Simulation summary

Nb2B3 [Cmcm] by PET-OMat-S (machine-learned potential) → volume 10.2 Å³/atom
rock-salt PbSe [Fm-3m] by PET-MAD-S 1.6 (machine-learned potential) → shear modulus (Hill average) 22.01 GPa, Young's modulus (Hill average) 57.20 GPa, elastic constant C11 111.7 GPa, elastic constant C12 15.48 GPa, elastic constant C44 12.24 GPa, Poisson's ratio (Hill average) 0.299 [measured: shear modulus 26.2 GPa (isotropic average of measured elastic constants), Young's modulus 66.9 GPa (clausthalite), C11 123.7 GPa (rock salt, 298 K), C12 19.3 GPa (300 K), C44 15.53 GPa (cubic, single crystal, 298 K), Poisson's ratio 0.291 (isotropic average of measured elastic constants)]
Fe2Pd4CuAg [P4/mmm], 2 + 2 superlattice by MACE-MPA-0 (machine-learned potential) → volume 14.6 Å³/atom
Po3P2 [R-3m] by r2SCAN+D4 (remark: doubtful) → density of states within about 0.4 eV of the Fermi level 0.277 states/eV per atom